{"compound": "AgIn5Te8", "space_group": "P-42m, no. 111", "experiment": "thermal conductivity 1.08 W/(m K) (polycrystal, 295 K, laser flash)", "method": "HSE06", "lattice thermal conductivity along the a axis at 300 K from the Boltzmann transport equation with HSE06 [W m⁻¹ K⁻¹]": 2.47, "phononic thermal conductivity κph parallel to the crystallographic b axis at 300 K from the BTE at the HSE06 level [W m⁻¹ K⁻¹]": 2.47, "lattice thermal cond. κ_latt ∥ c (T = 300 K, HSE06, Boltzmann eq.) [W m⁻¹ K⁻¹]": 1.28, "phonon mean free path at 50% cumulative lattice thermal conductivity at 300 K (BTE, HSE06) [nm]": 57.2, "HSE06-BTE average κ_lat at 300 K with no isotope scattering [W m⁻¹ K⁻¹]": 2.09, "four-phonon scattering fraction for heat-carrying phonons at 300 K (BTE, HSE06) [%]": 16.5}
{"compound": "Bi2WO6", "space_group": "Pca21", "method": "HSE06", "lattice thermal conductivity along the a axis at 300 K from the Boltzmann transport equation with HSE06 [W m⁻¹ K⁻¹]": 2.19, "phononic thermal conductivity κph parallel to the crystallographic b axis at 300 K from the BTE at the HSE06 level [W m⁻¹ K⁻¹]": 1.16, "lattice thermal cond. κ_latt ∥ c (T = 300 K, HSE06, Boltzmann eq.) [W m⁻¹ K⁻¹]": 2.44, "phonon mean free path at 50% cumulative lattice thermal conductivity at 300 K (BTE, HSE06) [nm]": 2.6, "HSE06-BTE average κ_lat at 300 K with no isotope scattering [W m⁻¹ K⁻¹]": 1.93, "four-phonon scattering fraction for heat-carrying phonons at 300 K (BTE, HSE06) [%]": 11.5}